Computed values

Sr2HfZrO6 (#25)
functional: r2SCAN
mass density: 6.381 g/cm3
mean NN distance: 2.205 Å
lattice parameter a: 4.126 Å
lattice constant b: 8.255 Å
lattice constant c: 4.133 Å
avg. NN distance at the Zr site (6 neighbors): 2.071 Å

BaVO3 (#221)
functional: PBE
mass density: 6.286 g/cm3
mean NN distance: 2.148 Å
lattice parameter a: 3.967 Å
avg. NN distance at the V site (6 neighbors): 1.983 Å
observed: a = 3.943 Å (295 K, Rietveld analysis of diffraction data)

Ca5Si3 (#140)
functional: PBE
mass density: 2.190 g/cm3
mean NN distance: 2.927 Å
lattice parameter a: 7.638 Å
lattice constant c: 14.80 Å
first-shell ⟨d⟩ at the Ca site: 3.134 Å
observed: density 2.22 g/cm³ (Cr5B3 type, single crystal, X-ray density), a = 7.64 Å (Cr5B3 type, single crystal)

Ge2Pb3C3Sn2 (#160)
functional: LDA
mass density: 8.186 g/cm3
mean NN distance: 2.353 Å
lattice parameter a: 3.605 Å
lattice constant c: 56.26 Å
first-shell ⟨d⟩ at the Pb site: 2.249 Å

B20 CoSi, (001) biaxial strain, ε = +2.4%
functional: PBEsol
mass density: 6.646 g/cm3
mean NN distance: 2.291 Å
minimum distance from Co to its nearest neighbors: 2.291 Å
distance from Co to its farthest first-shell neighbor: 2.744 Å
perpendicular strain ε_⊥ along the (001) normal: -1.713 %
observed: unstrained CoSi (cubic, P213): density 6.65 g/cm³

GaB2Sb3 (#156)
functional: r2SCAN
mass density: 5.908 g/cm3
mean NN distance: 2.360 Å
lattice parameter a: 3.889 Å
lattice constant c: 19.60 Å

Ga3AlN4 (#156)
functional: PBE
mass density: 5.282 g/cm3
mean NN distance: 1.942 Å
lattice parameter a: 3.195 Å
lattice constant c: 10.39 Å
avg. NN distance at the Ga site (4 neighbors): 1.964 Å

Ni2SeTe (P-6m2)
functional: PBEsol
remark: doubtful
mass density: 8.275 g/cm3